Simulation summary

compound; symmetry; case; method; remark; average volume per atom [A^3/atom]; measured
cubic TaW₂Ru; Fm-3m, no. 225; -; OFR2; -; 16; -
rhombohedral CdInAsTe; R3m, no. 160; -; SG4; -; 31; -
orthorhombic KMg₂F₅; Immm, no. 71; -; DFT (PBEsol); -; 12; -
tetragonal PdAg₄Zn₄; I4/mmm, no. 139; -; r2SCAN+D3(BJ)-ATM+SOC; -; 15; -
CoPt3Ni2Si3; Imm2; -; PET-OMat-S (machine-learned potential); -; 14; -
tetragonal PbGe₉; I-4m2, no. 119; +0.5% biaxial strain in the (100) plane; GFN1-xTB (tight binding); -; 26; -
SrIrRu; Imma; -; r2SCAN meta-GGA; -; 19; -
monoclinic Ag₆Si₂O₇; P2/c, no. 13; -; DFT (PBEsol); -; 13; volume 13.57 Å³/atom (diffraction)
Ca2ZnO3; Immm; -; DFT-LDA; -; 12; -
tetragonal BaYRe₄P₄; P4/mmm, no. 123; at 3 GPa; HSE12s; -; 18; -
trigonal Pt₂Pd₃Si₄; P3m1, no. 156; at 10 GPa; PBEsol+SOC; -; 15; -
orthorhombic Cd₂Pb₃Sn₃S₈; Pmm2, no. 25; +1% uniaxial strain along [100]; r2SCAN meta-GGA; -; 24; -
K2CdSnI6; R3; -; DFT (PBEsol); -; 41; -
Ag4Cd2SnGeS8; Pm; at 3 GPa; DFT (PBEsol); -; 22; -
L12 Ni₃Si; -; -1% biaxial strain in the (110) plane; DFT (PBEsol); -; 10; -
cubic Pb₂AlNbO₆; Fm-3m, no. 225; -; HSE06 hybrid DFT; -; 12; -
cubic Ca₂Rh; Fm-3m, no. 225; -; PET-OMat-S (machine-learned potential); -; 28; -
hexagonal Ti₅Al₄; P6₃/mcm, no. 193; -; r2SCAN+D3(BJ)-ATM; -; 16; -
trigonal Hg₃Mg₃SSe₅; P3m1, no. 156; -; PET-MAD-S 1.6 (machine-learned potential); -; 27; -
Rh2CuNiAl2; Cmmm; -; DFT (PBEsol); -; 15; -
monoclinic Pd₅Sn; C2/m, no. 12; -; MACE-MPA-0 (machine-learned potential); -; 16; -
AuTlI4; C2/m; at 1 GPa; r2SCAN meta-GGA; -; 39; -
CrPt12Zn3; P4/mmm; -1.5% biaxial strain in the (001) plane; r2SCAN meta-GGA; -; 15; -
C5H3I2N; Fmm2; at 1 GPa; DFT-LDA; -; 14; C5H3I2N (Fmm2) at ambient pressure: volume 16.30 Å³/atom (148 K, diffraction)
chlorothiazide form I (C₇H₆ClN₃O₄S₂); -; -; r2SCAN+D3(BJ); doubtful: the cell isn't fully relaxed; 11; volume 11.34 Å³/atom (130 K, diffraction)
NbSI2; C2; -; PET-OMAD-S+D3(BJ) (machine-learned potential); doubtful: it relaxed to a cell whose proportions differ from the given one's by over 8%; 28; -
monoclinic ordered SnS₀.₇₅Te₀.₂₅; C2/c, no. 15; -; DFT (PBEsol); -; 25; -
Fr4NaAg3S4; C2/m; -; r2SCAN meta-GGA; -; 36; -
rhombohedral YPd₄Cu₂Cd; R-3m, no. 166; -; PET-OMAD-S (machine-learned potential); -; 16; -
orthorhombic Ni₂Si; -; -1.5% biaxial strain in the (100) plane; DFT (PBEsol); -; 11; unstrained Ni2Si (Pnma): volume 10.92 Å³/atom (diffraction)
Ag3In2Sn3; R-3m; -; DFT-LDA; -; 22; -
SrGaAlSe4; P4/nbm; -; MACE-MPA-0 (machine-learned potential); -; 28; -